Q: What does LDA give for lanthanum yttrium oxide (LaYO<sub>3</sub>) (P3m1, #156) (-1.5% biaxial strain parallel to (10-10))?
A: The lowest zone-center optical phonon frequency (negative if imaginary) is 127.5 cm-1.

Q: What does GFN1-xTB (tight binding) give for Ti4NbN5 (I4/m) (-3% biaxial strain in the (001) plane)?
A: The E<sub>strain</sub> is 23.55 meV atom⁻¹ and the average in-plane normal stress (+ tensile, − compressive) is -15.93 GPa.

Q: What does GFN1-xTB (tight binding) give for Al2Ga2P3As (Pm) (+0.8% uniaxial strain along [100])?
A: The E<sub>strain</sub> is 0.563 meV atom⁻¹ and the axial stress under uniaxial loading (tensile positive) is 0.997 GPa.

Task: estimate the PBE+D3 result for ordered Cd<sub>0.8</sub>Zn<sub>0.2</sub>Te (Imm2, #44).
Answer: electron effective mass 0.06 m_e

Task: estimate the r2SCAN result for Ca2ZrTiO6 (P4/mmm).
Answer: D<sub>calc</sub> 4.097 g cm⁻³, nearest-neighbor distance averaged over all atoms 2.113 Å, length of lattice vector a 4.009 Å, lattice parameter c 7.951 Å and ⟨d<sub>NN</sub>⟩ (Ca site, 12-fold coordination) 2.828 Å

Q: What does PBE give for zirconium germanate (ZrGeO<sub>4</sub>) (I-4m2, #119) (under an applied pressure of 6 GPa)?
A: The average volume per atom is 12.4 Å³ per atom.
Experiment gives ZrGeO4 (I41/a) at ambient pressure a volume of 10.41 Å³/atom (diffraction).

Task: estimate the PBE+D3(BJ) result for demicheleite-(Br) (bismuth sulfobromide) (-1% biaxial strain parallel to (010)).
Answer: hole eff. mass (directional harmonic avg.) 0.868 m_e

Task: estimate the PBEsol result for NaSn3 (Pm-3m) (+1.2% uniaxial strain along [001]).
Answer: density of states N(E) averaged over approximately E<sub>F</sub> ± 0.2 eV 0.433 states/eV per atom, E<sub>strain</sub> 0.600 meV atom⁻¹ and axial stress under uniaxial loading (tensile positive) 0.446 GPa

Task: estimate the LDA result for MgZn3O4 (Cm) (+2.4% biaxial strain in the (100) plane, other dimensions held) (remark: doubtful: it includes the strain energy of another functional's geometry).
Answer: E<sub>strain</sub> 27.92 meV atom⁻¹

Q: What does PBEsol give for ordered Ta<sub>0.25</sub>Nb<sub>0.75</sub>P (Pmm2, #25) (+2.4% biaxial strain parallel to (010))?
A: The average volume per atom is 16.0 Å³ per atom.

Task: estimate the PBEsol result for spinel Y<sub>2</sub>CdS<sub>4</sub> (Fd-3m, #227) (under an applied pressure of 0.5 GPa).
Answer: hole eff. mass (directional harmonic avg.) 0.484 m_e

Task: estimate the PBE result for stannite-type CZTSe (+1.5% biaxial strain parallel to (100)).
Answer: average volume per atom 24.2 Å³ per atom
Experiment gives unstrained Cu2ZnSnSe4 (I-42m) a volume of 22.93 Å³/atom (diffraction).

Q: What does PBEsol give for ReTe2 (Pa-3)?
A: The density of states N(E) averaged over approximately E<sub>F</sub> ± 0.4 eV is 0.917 states/eV per atom, the spin polarisation of the electronic states near the Fermi level is -37.94 % and the largest local magnetic moment (spin contribution) is 0.803 μ_B.

Q: What does PBEsol give for Li<sub>2</sub>NiCuO<sub>4</sub> (I-4m2, #119)?
A: The length of lattice vector a is 3.989 Å, the lattice parameter c is 8.263 Å, the D<sub>calc</sub> is 5.054 g cm⁻³, the nearest-neighbor distance averaged over all atoms is 1.916 Å and the minimum nearest-neighbour distance for Ni is 1.862 Å.

Q: What does HSE06@PBE give for germanium disulfide (GeS<sub>2</sub>) (P4<sub>2</sub>/nmc, #137) (-1.5% biaxial strain parallel to (001))?
A: The calculated minimum vertical band gap is 2.475 eV.

Task: estimate the PBE result for Sn3Se2Te (P-3m1).
Answer: average volume per atom 29.4 Å³ per atom